DFT results

[DFT (PBEsol)] Ga2PSb in No. 160, (11-20)-plane biaxial strain: -3.6% (remark: doubtful: so small a gap may close between the k-points): computed band gap = 0.0 eV
[HSE06@PBE] Li2MgSi2O6 in R-3: computed band gap = 5.3 eV
[HSE06@PBE] Pb2ZnF6 (lead zinc fluoride) in No. 139, pressurized to 5 GPa: computed band gap = 6.1 eV
[GW (G₀W₀@LDA)] WMoSeTe3 in P3m1, -0.75% biaxial strain in the (0001) plane (remark: doubtful): computed band gap = 1.0 eV
[B3PW91] Hg2SSe in P3m1, +2.4% biaxial strain in the (0001) plane: computed band gap = 0.0 eV
[PBE0] Mg2SnSiSb4 in No. 82: computed band gap = 1.9 eV
[GW (G₀W₀@PBE)] HfSnS4 (hafnium tin sulfide) in No. 164, (0001)-plane biaxial strain: +1.2%: computed band gap = 1.8 eV
[PBE0@PBE] KLi3GeO4 in P-1, -1.5% biaxial strain in the (001) plane: computed band gap = 6.3 eV
[GLLB-SC] BiNbS2Se2, two-dimensional (2D) nanosheet, strained +4.5% along both in-plane axes: computed band gap = 1.3 eV
[HSE06@PBE] CaGa2P2 (calcium gallium phosphide) in No. 194, (0001)-plane biaxial strain: +1.6%: computed band gap = 0.7 eV
[HSE06@PBE] Bi2Te2Se, sheet: computed band gap = 1.5 eV
[DFT (PBE)] intermetallic CeZr3 in No. 221: computed band gap = 0.0 eV
[DFT (PBE)] HfZrNbN3 (hafnium zirconium niobium nitride) in No. 164, (0001) plane strained biaxially by +3%, remaining dimensions unchanged: computed band gap = 0.0 eV
[HSE06 hybrid DFT] 3C-SiC in No. 216: computed band gap = 2.2 eV; vs expt.: band gap = 2.3 eV (β, sphalerite, 298 K)
[GW (G₀W₀@PBE)] GeSi3 in No. 115: computed band gap = 0.9 eV
[DFT (PBE)] KLiTaNbO6 in No. 146: computed band gap = 2.7 eV
[HSE06 hybrid DFT] In2GaP3 (indium gallium phosphide) in No. 44: computed band gap = 1.7 eV
[PBE+D2] Ga4TeSe2S in No. 156, (0001)-plane biaxial strain: -1.5%: computed band gap = 0.6 eV
[HSE06@PBE] AlTaO4 in Pbcn: computed band gap = 5.3 eV
[DFT (PBEsol)] intermetallic FeCo4 in No. 139, uniaxial strain ε = -1% along [100]: computed band gap = 0.0 eV
[revTPSS] Si2GeC in No. 1: computed band gap = 0.0 eV
[PBE0@PBE] CdSiO3 in No. 12, pressurized to 6 GPa: computed band gap = 4.1 eV; vs expt.: CdSiO3 (P21/c) at ambient pressure: band gap = 5.1 eV (powder, 10 K, synchrotron UV-VUV luminescence excitation edge)
[DFT (PBE)] SnGeSi2O8 in Pm, +1.5% biaxial strain in the (001) plane, other dimensions held: computed band gap = 2.0 eV
[DFT (PBEsol)] VNbO4 in P-421m, -2.4% biaxial strain in the (110) plane: computed band gap = 0.0 eV
[PBE+D3] In3AlN4 (indium aluminum nitride) in No. 6, (100) plane strained biaxially by +1.5%, remaining dimensions unchanged: computed band gap = 0.4 eV
[DFT-LDA] GaAlPAs in No. 160, (11-20)-plane biaxial strain: -0.5%: computed band gap = 1.2 eV
[HSE06@PBE] AlBP2 in P3m1: computed band gap = 1.3 eV
[PBEsol+D3(BJ)+U] NaZnHI2 in No. 47: computed band gap = 0.5 eV
[PBEsol+D3(BJ)] In2AlAsSb2 in No. 6, in the In2GaAsSb2 lattice: computed band gap = 0.0 eV
[DFT (PBEsol)] NaLiCr2F8 (sodium lithium chromium fluoride) in No. 71: computed band gap = 1.4 eV
[DFT (PBE)] Mg3Cd3Zn2S8 (magnesium cadmium zinc sulfide) in No. 12: computed band gap = 0.8 eV
[DFT (PBEsol)] H2MnFeO4 in No. 26, -1.5% uniaxial deformation along [010], cell otherwise fixed (remark: doubtful: the cell isn't fully relaxed): computed band gap = 0.0 eV